DFT results

crystal  symmetry  case  method  remark  volume [Å^3/atom]  experiment
In3Ga2As3Sb2  Imm2  -1.5% uniaxial strain along [010]  r2SCAN  -  28.4  -
SnAsTe3  P21/m  -  PBEsol  -  30.0  -
CsO2Cl  Cmcm  -1.5% biaxial strain in the (100) plane  HSE06  -  23.8  -
antiferrodistortive SrTiO3  -  -  PBEsol  -  11.8  volume 11.84 Å³/atom (diffraction)
In4GaN5  I-4  -  HSE06  -  14.6  -
FeBi3O7  C2221  -  r2SCAN  not the ground state  13.7  -
Na2HgSnS2Te2  Fmm2  +1.5% uniaxial strain along [001]  r2SCAN  -  32.5  -
CaF2  P4_2/mnm  -  HSE06  -  16.1  CaF2 (Fm-3m): volume 13.59 Å³/atom (diffraction)
CrRu5  Cmmm  -  PBEsol  -  13.1  -
CrNi8  I4/mmm  -  GAM  -  11.3  -
Ti2Mo8AlNi  P-1  at 6 GPa  PET-OMat-S (machine-learned potential)  -  14.9  -
KMn2F7  Cmmm  -  PBEsol  -  13.2  -
Nb3W2  I4/mmm  -  r2SCAN  -  17.0  -
Al4Ru5  I4/mmm  -  PET-OMat-S (machine-learned potential)  -  14.6  -
hexagonal La2O3  P-3m1  +2% uniaxial strain along [11-20]  PET-OMat-S (machine-learned potential)  -  16.6  unstrained La2O3 (Ia-3): volume 18.62 Å³/atom (diffraction)
β-B2O3  Cmc21  -  PBEsol  -  7.5  B2O3 (P3121): volume 9.05 Å³/atom (diffraction)